Computed values

We ran HSE06 on Sr2CdSe3 (space group Immm, no. 71) and found that its calculated minimum direct band gap is 2.288 eV. We ran r²SCANh on LuAgSSe (space group R-3m, no. 166) and found that its calculated minimum direct band gap is 2.522 eV. When MgZn2Te3 (space group Cmc21, no. 36) is calculated with optB88-vdW, the calculated minimum direct band gap is 1.573 eV. When SnGeO4 (space group I-4m2) (-1% biaxial strain in the (001) plane) is calculated with HSE06, the calculated minimum direct band gap is 3.821 eV. We ran AM05 on CdBe3Te4 (space group R3m, no. 160) and found that its calculated minimum direct band gap is 1.770 eV. When Lu2Zr2S7 (space group Fd-3m) is calculated with HSE06, the calculated minimum direct band gap is 1.351 eV. We ran rVV10 on PdSiS3 (space group C2/m, no. 12) (-1.5% uniaxial strain parallel to [010]) and found that its calculated minimum direct band gap is 1.300 eV. When B2NP (space group P3m1, no. 156) ((11-20) biaxial strain, ε = +1.5%) is calculated with r²SCAN, the calculated minimum direct band gap is 0.898 eV. We ran HISS on Ga4Al3Sb7 (space group R3m, no. 160) and found that its calculated minimum direct band gap is 1.436 eV and its directionally averaged hole effective mass (harmonic mean) is 0.159 m_e. When Na2H2I3Br (space group Fmm2, no. 42) is calculated with HSE06, the calculated minimum direct band gap is 3.990 eV. When YNaOS (space group R-3m, no. 166) (constrained to the YAgOS lattice) is calculated with LDA, the calculated minimum direct band gap is 2.830 eV. We ran HSE06 on Zn2GaPN4 (space group I-4, no. 82) ((001) biaxial strain, ε = +1%) and found that its calculated minimum direct band gap is 4.354 eV, its strain energy is 1.671 meV/atom and its mean biaxial stress (tension positive) is 2.494 GPa. We ran GW (G0W0@HSE06) on CsAgSnCl6 (space group P312, no. 149) and found that its calculated minimum direct band gap is 4.920 eV. When Sr2Bi2O7 (space group Imma) (-0.5% biaxial strain in the (010) plane) is calculated with HSE06, the calculated minimum direct band gap is 1.987 eV, the strain energy is 0.493 meV/atom and the mean biaxial stress (tension positive) is -1.050 GPa. We ran PBEsol0 on In2Al2PSb3 (space group P-4m2) and found that its calculated minimum direct band gap is 1.688 eV. When BaAu2O4 (space group I41/a, no. 88) (+2.4% uniaxial strain parallel to [001]) is calculated with r²SCAN, the calculated minimum direct band gap is 1.753 eV. We ran GW (G0W0@PBEsol) on CaN2Cl2 (space group C2/m, no. 12) ((001) biaxial strain, ε = +0.8%) and found that its calculated minimum direct band gap is 9.543 eV. When α-CdP2 (-1.5% [010] uniaxial strain, lateral dimensions fixed) is calculated with evGW0@r²SCAN, the calculated minimum direct band gap is 2.567 eV. In the lab, unstrained CdP2 (P43212) shows a band gap of 2.06 eV (single crystal, 300 K). We ran LAK on CsO3Cl (space group R3m, no. 160) (constrained to the CsO3Br lattice) and found that its calculated minimum direct band gap is 6.173 eV. We ran r²SCAN+rVV10 on Tl3TeI (space group C2/m, no. 12) and found that its calculated minimum direct band gap is 1.086 eV. We ran HSE06 on Cs2NaTlF6 (space group Fm-3m, no. 225) and found that its calculated minimum direct band gap is 5.699 eV. We ran r²SCAN on BaIn2P2 (space group P63/mmc, no. 194) and found that its calculated minimum direct band gap is 0.509 eV. We ran HSE06 on wurtzite MgSe (space group P63mc) (+2.25% uniaxial strain along [1-100], other dimensions held) and found that its calculated minimum direct band gap is 3.491 eV, its strain energy is 3.155 meV/atom and its uniaxial stress (tension positive) is 1.641 GPa. As measured, unstrained MgSe (zinc blende, F-43m) has a band gap of 4.05 eV (300 K). When Li2Tl2STe3 (space group C2, no. 5) ((001) in-plane biaxial strain of +1%, no out-of-plane cell relaxation) is calculated with evGW@r²SCAN, the calculated minimum direct band gap is 1.641 eV.